At the DFT (LDA) level, PbSnAs2 (I-42d) shows a volume of 27.4 Å^3/atom.

At the N12 level, CuSn4 (Ccce) shows a calculated bandgap of 0.00 eV.

According to PET-OMAD-S (machine-learned potential), zirconium(III) nitride (P-62m) ((0001) biaxial strain, ε = +2.4%) has a volume of 13.3 Å^3/atom. Experiment gives unstrained ZrN (Fm-3m) a volume of 11.99 Å³/atom (diffraction).

At the MS-PBEl level, CuBS2 (I-42d) (+1% biaxial strain in the (110) plane) shows an elastic strain energy of 1.848 meV/atom and an average in-plane normal stress (+ tensile, − compressive) of 2.499 GPa.

At the DFT (r2SCAN) level, H4PF (P-43m) shows a maximum phonon frequency at Γ (simulation cell) of 2301 cm-1.

At the optB88-vdW level, In6ScY (P4/mmm) shows an average DOS within approximately ±0.2 eV of the Fermi level of 0.606 states/eV per atom.

At the SevenNet-l3i5+D3(BJ) (machine-learned potential) level, Bi4As2Se3 (P-3m1) (-2% uniaxial strain along [1-100]) shows a volume of 27.0 Å^3/atom.

At the BEEF-vdW level, orthorhombic germanium(II) selenide ((001) biaxial strain, ε = -1.5%) shows a calculated direct band gap of 1.147 eV. In experiments on unstrained GeSe (orthorhombic layered, Pnma), the smallest direct gap is 1.21 eV (300 K, photoreflectance).

At the DFT-PBEsol level, Ir2SmGe2 (I4/mmm) shows a net magnetization of 1.15 μ_B/atom.

At the vdW-DF2 level, YCd2Si2 (I4/mmm) shows an average DOS within approximately ±0.2 eV of the Fermi level of 0.294 states/eV per atom.

According to PET-OMat-S (machine-learned potential), Re2V (I4/mmm) has a minimum optical phonon frequency ω_min at the Γ point (imaginary modes negative) of 132.6 cm-1.

At the rMS-RPBEl level, ZnCd2MgS2O2 (Pm) (remark: doubtful: it includes the strain energy of another functional's geometry) shows a mixing energy relative to MgCd2ZnO4 and MgCd2ZnS4 in the Pm structure of 6.080 meV/atom.